DFT results

Compound & Space group & System & Theory & Remark & Result & experiment \\
\hline
cubic Hf$_2$Rh$_6$C & Fm-3m, no. 225 & neutral H interstitial defect, 36-atom cell & DFT-PBEsol & - & density of electronic states g(E) within roughly 0.4 eV on either side of the Fermi level 0.493 states/eV per atom & - \\
Hf4FePt & P4/mcc & Ni substituting for Fe, 1 in 4 & DFT-PBEsol & - & substitutional energy -0.30 eV & - \\
tetragonal SrMg$_2$PtGe & I4mm, no. 107 & neutral vacancy on the Sr sublattice, 25-atom cell, from the pure elements & PET-OMat-S (machine-learned potential) & - & E$_f$ 2.92 eV & - \\
rhombohedral Sc$_4$Pd$_2$AgIn & R-3m, no. 166 & - & DFT-PBEsol & - & elastic constant C$_{33}$ 160.9 GPa; elastic constant C$_{44}$ 31.29 GPa; polycrystalline Poisson's ratio ν (Hill average) 0.352; v$_L$ (polycrystal) 4.674 km/s; transverse elastic wave velocity in the polycrystal 2.236 km/s; Debye temperature Θ$_D$ from the average sound velocity 280.9 K & - \\
Co2Ni & I41/amd & (101) surface, 10.3 Å film & DFT-PBEsol & - & density of electronic states g(E) within roughly 0.2 eV on either side of the Fermi level 1.126 states/eV per atom; spin polarization near the Fermi level -75.70 %; maximum atom-resolved spin moment 1.896 μB & - \\
rhombohedral Mn$_3$Ge$_2$ & R-3m, no. 166 & (10-11) surface, 4.2 Å film & DFT-PBEsol & doubtful & WF 4.62 eV & - \\
triclinic CoSb$_2$O$_3$Br$_2$ & P-1, no. 2 & freestanding sheet, 1 layer & DFT-HSE06 & not the ground state & net magnetic moment μ 0.38 μ_B/atom & - \\
tetragonal TaIr$_4$Al$_5$ & P4/mmm, no. 123 & Hf on the Ta site, 1 in 4 & r2SCAN+SOC & - & density of electronic states g(E) within roughly 0.4 eV on either side of the Fermi level 0.236 states/eV per atom & - \\
orthorhombic Al$_3$Ga$_2$NP$_4$ & Imm2, no. 44 & - & PBEsol+D3(BJ) & doubtful: it includes the strain energy of another functional's geometry & mixing energy relative to Ga$_5$NP$_4$ and Al$_5$NP$_4$ in the Imm2 structure 22.39 meV/atom & - \\
tetragonal Sc$_2$PdPt$_8$Bi & I4/mmm, no. 139 & far pair & DFT-HSE06 & - & density of electronic states g(E) within roughly 0.4 eV on either side of the Fermi level 0.400 states/eV per atom & - \\
trigonal Cd$_2$Zn$_4$S$_3$Se$_3$ & P3m1, no. 156 & - & DFT-HSE06 & - & theoretical largest eigenvalue gap in the neighborhood of the Fermi level 1.736 eV; theoretical energy separation between the highest filled and lowest empty states 1.736 eV & - \\
trigonal Pt$_7$Ag$_2$ & P-31m, no. 162 & - & DFT-PBEsol & - & density of electronic states g(E) within roughly 0.4 eV on either side of the Fermi level 1.112 states/eV per atom & - \\
tetragonal CaCu$_4$Zn$_2$ & I4/mmm, no. 139 & - & DFT-PBEsol & without LO-TO splitting & highest optical phonon frequency at Γ 268 cm-1 & - \\
monoclinic ordered Zr$_{0.25}$Ti$_{0.75}$Te$_3$ & Cm, no. 8 & - & r2SCAN+D3(BJ) & - & density of electronic states g(E) within roughly 0.4 eV on either side of the Fermi level 0.316 states/eV per atom; mixing energy relative to ZrTe$_3$ and TiTe$_3$ in the P21/m structure 6.779 meV/atom & - \\
tetragonal La$_2$Rh$_3$AuGa$_4$ & P-4m2, no. 115 & - & DFT-PBEsol & - & density of electronic states g(E) within roughly 0.4 eV on either side of the Fermi level 0.714 states/eV per atom & - \\
monoclinic La$_2$ScZrAs$_4$ & P2/m, no. 10 & - & DFT-r2SCAN & - & density of electronic states g(E) within roughly 0.4 eV on either side of the Fermi level 0.280 states/eV per atom & - \\
InGa2Al3P6 & P3m1 & neutral Al vacancy (site 3 of 3), 48-atom cell & DFT-r2SCAN & - & mean outward relaxation of the nearest neighbours around the defect 0.015 Å; maximum atomic displacement in the host lattice 0.333 Å & - \\
NaScAg2Cl6 & R3 & Au substituting for Ag (site 2 of 2), 1 in 8 & DFT-PBEsol & - & substitutional energy 1.15 eV & - \\
trigonal SrAuSi & P-3m1, no. 164 & - & DFT-r2SCAN & - & density of electronic states g(E) within roughly 0.4 eV on either side of the Fermi level 0.596 states/eV per atom & - \\
CaNiGa4 & Pmma & - & BEEF-vdW & doubtful: it includes the strain energy of another functional's geometry & formation energy from the elements -0.36 eV per atom & - \\
monoclinic In$_6$Al$_3$GaP$_{10}$ & C2, no. 5 & - & DFT (LDA) & doubtful: it includes the strain energy of another functional's geometry & mixing energy relative to In$_3$Ga$_2$P$_5$ and In$_3$Al$_2$P$_5$ in the I-4m2 structure 0.707 meV/atom & - \\
orthorhombic AuAg$_2$ & Fddd, no. 70 & - & HISS & - & density of electronic states g(E) within roughly 0.4 eV on either side of the Fermi level 0.231 states/eV per atom & - \\
trigonal In$_2$Ga$_2$PSb$_3$ & P3m1, no. 156 & (11-20) surface, 6.5 Å film & EV93 & - & ionization potential (IP) 4.67 eV & - \\
tetragonal Co$_2$Ni$_3$Cu$_2$ & I4mm, no. 107 & - & DFT-r2SCAN & - & lattice parameter a 2.466 Å; cell parameter along the c axis 24.93 Å & - \\
orthorhombic phosphorus(V) bromide & Pbcm, no. 57 & (001) surface, 8.4 Å film & DFT-HSE06 & - & ionization potential (IP) 6.62 eV & - \\
L12 AuCu$_3$ & - & - & DFT-r2SCAN & - & mean atomic volume 13.0 Å3/atom & volume 13.08 Å³/atom (diffraction) \\
W2SiGe3 & Amm2 & - & PET-OMAD-S (machine-learned potential) & - & Debye temperature Θ$_D$ from the average sound velocity 382.6 K & - \\
monoclinic RbNaCuP & P2$_1$/m, no. 11 & neutral vacancy on the P sublattice, 32-atom cell & DFT-PBEsol & doubtful: the moment doesn't fit the electron count, so bands are partly filled on this k-mesh & net μ$_{spin}$ per cell 0.666 μB; maximum atom-resolved spin moment 0.021 μB & - \\
cubic CuMnFe$_4$O$_8$ & F-43m, no. 216 & neutral Mn-on-Fe antisite defect, 28-atom cell & DFT-r2SCAN & - & mean outward relaxation of the nearest neighbours around the defect -0.096 Å; maximum atomic displacement in the host lattice 0.107 Å & - \\
L10 NbIr & - & Ta on the Ir site, 1 in 16 & DFT-HSE06 & doubtful & substitutional energy 1.09 eV & - \\
orthorhombic Ti$_2$Zn$_5$Si & Pbam, no. 55 & - & DFT-r2SCAN & - & mean atomic volume 14.3 Å3/atom & - \\
orthorhombic AgCoF$_4$ & Cmmm, no. 65 & Sn on the Co site, 1 in 4 & r2SCAN+rVV10 & not the ground state & net μ$_{spin}$ per cell 11 μB; maximum atom-resolved spin moment 3.002 μB & - \\